Calculated properties

CsRbSnFI5 [Imm2]; PET-MAD-S 1.6 (machine-learned potential) (remark: without LO-TO splitting); ω_max(Γ) 509 cm^-1
ordered Hf₀.₇₅Ti₀.₂₅O₂ [P4̄3m]; PBEsol; average volume per atom 10.5 Å3/atom
CdCuSn₂O₆ [R3]; PBE; average volume per atom 12.6 Å3/atom
BaSrHg10 [P6/mmm]; LDA; density of states within about 0.4 eV of the Fermi energy 0.423 states/eV per atom
PtCu₂Ti [F4̄3m]; SevenNet-0 (machine-learned potential); elastic constant C11 148.8 GPa; elastic constant C12 179.5 GPa; elastic constant C44 39.74 GPa
fluorite TiO2 [Fm-3m]; LDA; calculated energy gap 1.02 eV; vs experimental value: TiO2 (anatase, I41/amd): band gap = 3.2 eV
In₃GaPAs₃ [Pmm2], -2% isotropic strain within the (001) plane; PBEsol; average volume per atom 25.6 Å3/atom
Zn₂VGe₂ [Imm2]; RPBE (remark: doubtful); average volume per atom 18.8 Å3/atom
InAl₂P₃ [P3m1]; PBE; calculated energy gap 1.34 eV
SnSi2Ge3 [I-4m2]; PBE (remark: doubtful: the gap is so narrow that the bands may be inverted); CBM effective mass 0.13 m_0
HfMn₄P₂ [Pmn2₁]; PBE; net magnetic moment μ 0.00 μB per atom
HfTiGe₂Si₂ [F222], (001)-plane biaxial strain: +2.4%, cell clamped out of plane; PET-OMAD-S (machine-learned potential); elastic strain energy 14.64 meV/atom; mean in-plane stress (negative in compression) 5.903 GPa
MgSn₃O₄ [Pmm2]; r2SCAN+D3(BJ); formation energy -1.66 eV/atom
Pt2S3Se [P3m1], at 1 GPa; HSE06@PBE; calculated minimum direct band gap 1.484 eV
delafossite LaCuO₂ [R3̄m]; r2SCAN; formation energy -2.48 eV/atom
IrCoAl2 [P4/mmm]; PBE; lowest zone-center optical phonon frequency (negative if imaginary) 153.1 cm^-1
zinc-blende AlAs [F4̄3m]; PBE0@PBE; calculated minimum direct band gap 3.196 eV; vs experimental value: smallest direct gap = 3.02 eV (298 K, at zone centre)
alpha-Si₃N₄; PET-OMat-S (machine-learned potential); average volume per atom 10.7 Å3/atom; vs experimental value: volume = 10.49 Å³/atom (diffraction)
LiNbO3-type MnTiO₃; PBE; direction-averaged hole mass mh (harmonic mean) 4.495 m_0; largest on-site spin moment 4.267 μ_B; vs experimental value: ordered moment = 3.9 μB (for Mn, 2 K, neutron diffraction)
WTaS₃Te, two-dimensional structure; r2SCAN; average nearest-neighbor distance 2.474 Å; height difference Δz between the highest and lowest atoms 3.477 Å; unit-cell parameter a 3.362 Å; length of lattice vector b 5.813 Å; average of the 6 shortest interatomic distances from the Ta site 2.517 Å
ZnSe [P4/nmm]; PET-OMAD-S+D3(BJ) (machine-learned potential); average volume per atom 19.9 Å3/atom; vs experimental value: ZnSe (F-43m): volume = 22.76 Å³/atom (diffraction)
In4PO4I [C2/m]; PBEsol; formation energy -0.98 eV/atom
MoSeTe [P6̄m2], -1.5% isotropic strain within the (0001) plane; LDA; average volume per atom 21.2 Å3/atom
HfZrSiGeTe₈, two-dimensional structure; r2SCAN; calculated minimum direct band gap 1.013 eV